{"compound": "Pt₂SnHfTe₈", "space_group": "C2/m", "method": "r2SCAN+rVV10", "mean atomic volume [Å^3/atom]": 28.4}
{"compound": "C14 NbCo2", "space_group": "P63/mmc", "experimental value": "NbCo2 (Fd-3m): volume 12.95 Å³/atom (diffraction)", "method": "SevenNet-l3i5 (machine-learned potential)", "mean atomic volume [Å^3/atom]": 12.8}
{"compound": "CdI2-type zirconium ditelluride", "system": "-2% uniaxial strain parallel to [112̄0]", "method": "r2SCAN+D3(BJ)", "mean atomic volume [Å^3/atom]": 30.3}
{"compound": "WCo3Si5", "space_group": "I-4m2", "method": "PET-MAD-S 1.6 (machine-learned potential)", "mean atomic volume [Å^3/atom]": 13.2}
{"compound": "Ga₄Fe₃Ru", "space_group": "P4/mmm", "method": "HSE06 hybrid DFT", "remark": "doubtful: it relaxed to a cell whose proportions differ from the given one's by over 8%", "mean atomic volume [Å^3/atom]": 13.8}
{"compound": "Ni₂RuWGe₂", "space_group": "P4mm", "method": "HISS", "mean atomic volume [Å^3/atom]": 13.2}
{"compound": "LaHfNbO6", "space_group": "P312", "method": "MACE-MPA-0 (machine-learned potential)", "mean atomic volume [Å^3/atom]": 14.6}
{"compound": "perfluoronaphthalene (C₁₀F₈)", "experimental value": "volume 11.76 Å³/atom (100 K, diffraction)", "method": "rVV10", "mean atomic volume [Å^3/atom]": 12.0}
{"compound": "Cu₂AgNi", "space_group": "P2/m", "method": "EAM (force field)", "mean atomic volume [Å^3/atom]": 13.3}
{"compound": "Cu₆GdLaCa", "space_group": "P6₃/mmc", "method": "GGA-PBEsol", "mean atomic volume [Å^3/atom]": 18.8}
{"compound": "C₄H₄Cl₂HgN₂", "space_group": "C2/c", "method": "rVV10", "mean atomic volume [Å^3/atom]": 13.2}
{"compound": "Ga₂In₄Se₅S", "space_group": "P3m1", "method": "r2SCAN+D3(BJ)", "mean atomic volume [Å^3/atom]": 27.3}
{"compound": "Ga₅CoDy", "space_group": "P4/mmm", "method": "GGA-PBEsol", "mean atomic volume [Å^3/atom]": 16.5}
{"compound": "Pt₃FeY₂Si₄", "space_group": "P4̄m2", "method": "SevenNet-l3i5 (machine-learned potential)", "mean atomic volume [Å^3/atom]": 16.7}
{"compound": "Sn₂N₂BrI", "space_group": "Pmm2", "method": "r2SCAN+D3(BJ)", "mean atomic volume [Å^3/atom]": 22.6}
{"compound": "BaPbSn2O6", "space_group": "R32", "method": "r2SCAN meta-GGA", "mean atomic volume [Å^3/atom]": 13.9}
{"compound": "Fe₄RuTi₅", "space_group": "P4/mmm", "method": "BEEF-vdW", "mean atomic volume [Å^3/atom]": 13.3}
{"compound": "C12H6N2O2S2", "space_group": "P21/c", "system": "at 6 GPa", "experimental value": "C12H6N2O2S2 (P21/c) at ambient pressure: volume 11.47 Å³/atom (171 K, diffraction)", "method": "PET-MAD-S 1.6+D3(BJ) (machine-learned potential)", "mean atomic volume [Å^3/atom]": 9.2}
{"compound": "Pd₂Co₅Mn₃", "space_group": "P3m1", "method": "PET-OMat-S (machine-learned potential)", "mean atomic volume [Å^3/atom]": 11.7}
{"compound": "AlAgPdHf", "space_group": "F4̄3m", "method": "MACE-MPA-0 (machine-learned potential)", "mean atomic volume [Å^3/atom]": 17.3}
{"compound": "InKCs₂Cl₄", "space_group": "Cm", "method": "HSE06 hybrid DFT", "mean atomic volume [Å^3/atom]": 39.4}
{"compound": "PdB2SiO6", "space_group": "R-3", "method": "r2SCAN meta-GGA", "mean atomic volume [Å^3/atom]": 8.8}
{"compound": "SnTa₂TiS₈", "space_group": "P2/m", "method": "r2SCAN+D3(BJ)-ATM", "mean atomic volume [Å^3/atom]": 20.9}
{"compound": "C₆H₄BBrO₂", "space_group": "C2/c", "experimental value": "volume 12.09 Å³/atom (120 K, diffraction)", "method": "r2SCAN+D3(BJ)", "mean atomic volume [Å^3/atom]": 11.7}
{"compound": "InFe₃Mg₂", "space_group": "R3̄m", "method": "GGA-PBEsol", "mean atomic volume [Å^3/atom]": 15.5}
{"compound": "B₂S₂O₉", "space_group": "C2", "system": "under biaxial strain of +1.5% in the (001) plane", "method": "SevenNet-0+D3(BJ) (machine-learned potential)", "mean atomic volume [Å^3/atom]": 11.1}
{"compound": "Ru₂MoNb₃", "space_group": "P4/mmm", "system": "+0.75% uniaxial strain parallel to [001]", "method": "GGA-PBEsol", "mean atomic volume [Å^3/atom]": 15.8}
{"compound": "wolframite-type zinc tungstate", "system": "under an applied pressure of 5 GPa", "experimental value": "ZnWO4 (P2/c) at ambient pressure: volume 11.03 Å³/atom (diffraction)", "method": "GGA-PBEsol", "mean atomic volume [Å^3/atom]": 10.6}
{"compound": "chalcopyrite copper aluminum ditelluride", "system": "-2.25% uniaxial strain parallel to [001]", "method": "PET-OMat-S (machine-learned potential)", "mean atomic volume [Å^3/atom]": 27.8}
{"compound": "MoWMg₂", "space_group": "P4mm", "method": "WC", "mean atomic volume [Å^3/atom]": 18.1}
{"compound": "Ge₄SSe₂Te", "space_group": "P4mm", "method": "DFT-LDA", "mean atomic volume [Å^3/atom]": 22.6}
{"compound": "TaHf₃S₂Te₅Se", "space_group": "Pm", "system": "under biaxial strain of -1.5% in the (010) plane", "method": "rVV10", "mean atomic volume [Å^3/atom]": 27.2}